| Crystal | Space group | Functional | Volume [Å³ per atom] | experimental value |
|---|---|---|---|---|
| ordered AlAs0.25Sb0.75 | P-43m, #215 | r2SCAN | 27.7 | - |
| NiPtGeSi | Pmc21, #26 | PBE | 14.6 | - |
| Pt2SnS6 | C2/m, #12 | r²SCAN+D3(BJ) | 20.8 | - |
| GaAu | Pnma, #62 | PET-MAD-S 1.6 (machine-learned potential) | 17.8 | volume 17.14 Å³/atom (diffraction) |
| Pt3Si2 | Cmcm | PBEsol | 14.9 | - |
| WHfO4 | Pc, #7 | PET-OMat-S (machine-learned potential) | 11.7 | - |
| Al6As5P | P31m, #157 | GFN1-xTB (tight binding) | 21.6 | - |
| Al2AsSb | Cm | PBE+D4 | 26.0 | - |
| GeSi2N4 | Pm, #6 | PBEsol | 11.1 | - |
| Ge2N2O | Cmc21, #36 | PBE | 14.3 | volume 13.68 Å³/atom (diffraction) |
| HfZrO4 | P21/m | PBEsol | 11.0 | - |
| ordered Al0.75Ga0.25As | Pm-3m, #221 | PBEsol | 18.2 | - |